monoclinic SrC2N2O2 (space group C2/c)
functional: PBEsol
mean distance from the O site to its first shell of neighbours: 1.223 Å

trigonal Ru2PtNi (space group P3m1), -1% equibiaxial strain in (0001)
functional: r2SCAN
strain normal to the (0001) plane: 0.839 %

trigonal ordered Hf0.8Zr0.2Se2 (space group P-3m1), +2.4% equibiaxial strain in (0001)
functional: MACE-MPA-0+D3(BJ) (machine-learned potential)
energy relative to the unstrained cell: 10.27 meV/atom
mean in-plane stress, positive in tension: 2.739 GPa

rutile germanium oxide (space group P42/mnm), -4.5% strain along the [001] axis, no transverse cell relaxation
functional: PET-OMAD-S (machine-learned potential)
energy relative to the unstrained cell: 34.64 meV/atom
uniaxial stress, positive in tension: -27.33 GPa

rhombohedral BiPFe2O6 (space group R3m), AFM, alternating (10-11) planes
functional: LDA
magnetic moment: 0.00 μB/atom

orthorhombic Cd2HgS3 (space group Imm2)
functional: PBE
lowest optical phonon at the zone centre (negative if imaginary): 32.09 cm⁻¹

orthorhombic Sr2Zr2O3Te3 (space group Pmmm)
functional: PBE
density: 5.190 g/cm³
mean distance to the nearest neighbour: 2.589 Å
lattice constant a: 5.345 Å
lattice constant b: 5.801 Å
lattice constant c: 8.136 Å
mean distance from the Te site to its 2 nearest neighbours: 2.824 Å

beta-tin monotelluride
functional: r2SCAN
remark: doubtful: the gap is so narrow that the bands may be crossed or inverted
calculated band gap: 0.14 eV
measured: band gap 0.18 eV (NaCl type, at L)

orthorhombic ordered Mg0.5Zn0.5F2 (space group Cmmm), uniaxial strain ∥ [010]: +1.6%
functional: LDA
remark: without LO-TO splitting
highest zone-center phonon: 527 cm-1

rhombohedral Mn4O3S3 (space group R32), +3% equibiaxial strain in (0001)
functional: HSEsol
remark: doubtful: the step to a band edge, which was taken from another method's bands, may not hold here
calculated band gap: 0.78 eV

orthorhombic Cr2SbBr2I (space group Pmm2)
functional: rev-vdW-DF2
remark: doubtful: the k-mesh, or the interpolation on it, may be too coarse
magnetic moment: 1.10 μB/atom

orthorhombic ordered Ba0.5Sr0.5ZrO3 (space group Amm2)
functional: HSE06@PBE
calculated band gap: 5.07 eV

In3Ga5N8 (space group P3m1)
functional: RPBE
remark: doubtful: it includes the strain energy of another functional's geometry
formation energy: -0.01 eV/atom

HfSi3O8 (space group R3m)
functional: PBEsol
lattice constant a: 5.440 Å
lattice constant c: 27.81 Å
density: 2.731 g/cm³
mean distance to the nearest neighbour: 1.639 Å

tetragonal SnPbSe2 (space group P4/mmm)
functional: PW91
volume: 28.9 Å³/atom

tetragonal SmMn2AlAs (space group I4mm)
functional: SevenNet-0 (machine-learned potential)
bulk modulus: 78 GPa

orthorhombic AgBi3 (space group Cmmm)
functional: PBE
density of states within about 0.2 eV of the Fermi level: 0.553 states/eV per atom
mean Fermi velocity: 7.711 10⁵ m/s

NbTaC2 (space group P4/mmm)
functional: PBE
density: 11.00 g/cm³
mean distance to the nearest neighbour: 2.238 Å
lattice constant a: 3.170 Å
lattice constant c: 4.476 Å
mean distance from the Nb site to its 6 nearest neighbours: 2.240 Å

marcasite-type osmium diphosphide
functional: PBE
longest distance from Os to its first shell of neighbours: 2.397 Å

hexagonal tungsten mononitride (space group P63mc)
functional: RPBE
density of states within about 0.2 eV of the Fermi level: 0.715 states/eV per atom

Ti5Nb2C3N4 (space group R3m), at 16 GPa
functional: r2SCAN
density of states within about 0.4 eV of the Fermi level: 0.307 states/eV per atom

PbFCl-type zirconium oxide sulfide
functional: LDA
hole mass (harmonic mean over directions): 0.441 m_e

monoclinic ordered Ge0.4Si0.6 (space group Cm), at 3 GPa
functional: PBE
lattice constant a: 12.93 Å
lattice constant b: 3.906 Å
lattice constant c: 9.555 Å
density: 3.631 g/cm³
mean distance to the nearest neighbour: 2.366 Å
shortest distance from Si to its first shell of neighbours: 2.338 Å

hexagonal LiNbNCl (space group P-6m2), +0.8% equibiaxial strain in (0001)
functional: PBE+D3(BJ)
lattice constant a: 3.082 Å
lattice constant c: 12.50 Å
density: 4.820 g/cm³
mean distance to the nearest neighbour: 2.245 Å
shortest distance from Cl to its first shell of neighbours: 2.571 Å
longest distance from Cl to its first shell of neighbours: 2.571 Å

1T-hafnium(IV) selenide, -3% (0001) biaxial strain, out-of-plane dimension fixed
functional: LDA
energy relative to the unstrained cell: 20.32 meV/atom
mean in-plane stress, positive in tension: -4.593 GPa

monoclinic ScNbNi2 (space group Pm), uniaxial strain ∥ [100]: -2.4%
functional: PBEsol
density of states within about 0.2 eV of the Fermi level: 0.739 states/eV per atom
mean Fermi velocity: 2.161 10⁵ m/s
energy relative to the unstrained cell: 3.128 meV/atom
uniaxial stress, positive in tension: -2.163 GPa

cubic perovskite monostrontium ruthenate
functional: AM05
remark: doubtful
density of states within about 0.2 eV of the Fermi level: 0.643 states/eV per atom
largest spin moment on one atom: 0.902 μB
measured: SrRuO3 (Pnma): ordered moment 1.4 μB (for Ru, neutron powder diffraction)

In2Ga3As5 (space group R3m), +2% biaxial strain in the (0001) plane, other dimensions held
functional: PBE
mean distance to the nearest neighbour: 2.559 Å
shortest distance from In to its first shell of neighbours: 2.650 Å
longest distance from In to its first shell of neighbours: 2.693 Å

monoclinic In5Sn (space group C2/m)
functional: PBE+D3
density of states within about 0.2 eV of the Fermi level: 0.468 states/eV per atom

orthorhombic Mg2CrSeO8 (space group Amm2)
functional: SCAN
calculated smallest direct gap: 2.838 eV

triclinic CdTaVO6 (space group P-1)
functional: r2SCAN
remark: doubtful: it includes the strain energy of another functional's geometry
formation energy: -2.51 eV/atom

trigonal MoSiC2 (space group P3m1), +2% equibiaxial strain in (10-10)
functional: r2SCAN
lattice constant c: 5.654 Å
density: 5.151 g/cm³
mean distance to the nearest neighbour: 1.943 Å
shortest distance from Si to its first shell of neighbours: 1.881 Å
longest distance from Si to its first shell of neighbours: 1.975 Å
strain normal to the (10-10) plane: -1.292 %